Benchmark for NiCuSb2 (P-3m1)

Lattice constant a. Calculations give 4.043 Å with GGA-PBEsol, 4.063 Å with r²SCAN and 4.106 Å with GGA-PBE. Experiment gives 4.051 Å (diffraction).

Lattice constant c. Calculations give 5.108 Å with r²SCAN, 5.149 Å with GGA-PBE and 5.054 Å with GGA-PBEsol. Measurements give 5.134 Å (300 K, synchrotron powder XRD) and 5.138 Å (diffraction).

Volume. Calculations give 18.73 Å³/atom with PET-OMat-S (machine-learned potential), 17.61 Å³/atom with LDA, 18.27 Å³/atom with r²SCAN, 18.34 Å³/atom with vdW-DF3-opt2, 19.17 Å³/atom with rev-vdW-DF2, 17.77 Å³/atom with SCAN+rVV10, 18.73 Å³/atom with MACE-MPA-0 (machine-learned potential), 18.69 Å³/atom with SevenNet-0 (machine-learned potential), 17.88 Å³/atom with GGA-PBEsol, 18.53 Å³/atom with CHGNet 0.3.0 (machine-learned potential), 18.27 Å³/atom with HSE06, 18.11 Å³/atom with WC, 18.79 Å³/atom with GGA-PBE and 18.34 Å³/atom with vdW-DF-C09. Experiment gives 18.26 Å³/atom (diffraction).